DFT results

When Sn3C2Ge (space group Cm) is calculated with PET-MAD-S 1.6 (machine-learned potential), the cell volume per atom is 19 Å^3/atom. We ran HISS on TiCu3 (space group Pm-3m) (remark: doubtful) and found that its cell volume per atom is 14 Å^3/atom. When La3CSn (space group Pm-3m) is calculated with DFT-LDA, the cell volume per atom is 27 Å^3/atom. We ran rMS-RPBEl on VAgAl2 (space group P4/mmm) and found that its cell volume per atom is 15 Å^3/atom. When MgTiIrGa (space group F-43m) is calculated with DFT (r2SCAN), the cell volume per atom is 15 Å^3/atom. When Ti2GaS (space group R3m) is calculated with BEEF-vdW, the cell volume per atom is 16 Å^3/atom. When W2NbCN2 (space group Imm2) is calculated with r2SCAN+SOC, the cell volume per atom is 11 Å^3/atom. When Bi2Sb2S3Te3 (space group R-3m) is calculated with DFT-LDA, the cell volume per atom is 28 Å^3/atom. We ran hybrid DFT (HSE06) on SrMg2InSn (space group I4mm) and found that its cell volume per atom is 28 Å^3/atom. We ran r2SCAN+SOC on HfPt (space group P4/nmm) and found that its cell volume per atom is 19 Å^3/atom. In experiments on HfPt (Pm-3m), the volume is 16.85 Å³/atom (diffraction). We ran SCAN+rVV10 on AgMgInS3 (space group Cm) and found that its cell volume per atom is 23 Å^3/atom. We ran PET-OMAD-S (machine-learned potential) on SrPdSb (space group P63/mmc) and found that its cell volume per atom is 27 Å^3/atom.